Calculated properties

formula; symmetry; case; functional; remark; result; expt.
tetragonal SnGeO4; I-4m2, tetragonal; -; r2SCAN; -; calculated energy gap 2.0 eV; -
rhombohedral Ca2NCl; R-3m, rhombohedral; -3% strain along the [0001] axis, no transverse cell relaxation; HSE06@PBE; -; calculated direct band gap 3.585 eV; -
tetragonal Ni2HgSi; P4/mmm, tetragonal; -; PBE; without LO-TO splitting; highest optical phonon frequency at Γ 311 cm^-1; -
xenotime-type ScPO4; -; +1.5% strain along the [110] axis, no transverse cell relaxation; PET-OMat-S (machine-learned potential); -; "strain energy 1.355 meV atom⁻¹; uniaxial normal stress (compression negative) 2.594 GPa"; -
monoclinic Pb5CdTe6; C2/m, monoclinic; +4.5% strain along the [010] axis, no transverse cell relaxation; HSEsol; -; calculated energy gap 1.1 eV; -
rhombohedral Cr2S3; R-3, rhombohedral; -; PBEsol; -; "ρ 4.227 g/cc; mean distance to the closest neighbouring atom 2.341 angstrom; lattice parameter a 5.787 angstrom; length of lattice vector c 16.27 angstrom; average nearest-neighbor distance at the 4-coordinate S site 2.354 angstrom"; density = 3.77 g/cm³ (rhombohedral), a = 5.938, c = 16.675 Å (rhombohedral)
rhombohedral Mg2Zn3O5; R3m, rhombohedral; pressurized to 3 GPa; PBEsol; -; dilatation ΔV/V -2.094 %; -
α-quartz SiO2; -; ε_biax = +0.5% in the (0001) plane; HSE06@PBE; -; calculated direct band gap 8.072 eV; unstrained SiO2 (P42/mnm): optical gap = 8.75 eV (single crystal, 290 K, optical absorption threshold)
rhombohedral GaP; R-3m, rhombohedral; -; RPBE; -; calculated energy gap 0.9 eV; GaP (zinc blende, F-43m): band gap = 2.26 eV (indirect)
rhombohedral Al5B2P7; R3m, rhombohedral; -; PBEsol; -; direction-averaged hole mass mh (harmonic mean) 0.345 m_e; -
WMoS2Se2; Pm; +2% biaxial strain in the (001) plane; r2SCAN+D3(BJ); -; "strain energy 11.83 meV atom⁻¹; average in-plane stress (σxx + σyy)/2 (tensile > 0) 4.909 GPa"; -
Ti3MoSi8; C222; +1% biaxial strain in the (001) plane, other dimensions held; PBE; -; density of electronic states g(E) within roughly 0.4 eV on either side of the Fermi level 0.321 states/eV per atom; -
trigonal TaWAl10; P312, trigonal; -; SevenNet-l3i5 (machine-learned potential); -; "stiffness matrix element C44 44.81 GPa; Poisson's ratio (Hill) 0.359; polycrystalline P-wave velocity 5.643 km s⁻¹; transverse wave speed cT in a polycrystalline solid 2.644 km s⁻¹; Debye temperature from elastic wave velocities 353.8 K"; -
tetragonal Co2Pd3Si10; I4/mmm, tetragonal; -; PBEsol; -; formation energy per atom -0.4 eV/atom; -
rhombohedral Ga3AlO6; R3, rhombohedral; -; HSE06@PBE; -; calculated energy gap 5.1 eV; Al0.5Ga1.5O3 (alloy, monoclinic beta, C2/m): band gap = 5.15 eV (film, XPS energy loss onset)
trigonal GeBi2Sb2S7; P3m1, trigonal; -; vdW-DF-cx; doubtful: it includes the strain energy of another functional's geometry; formation energy per atom -0.4 eV/atom; -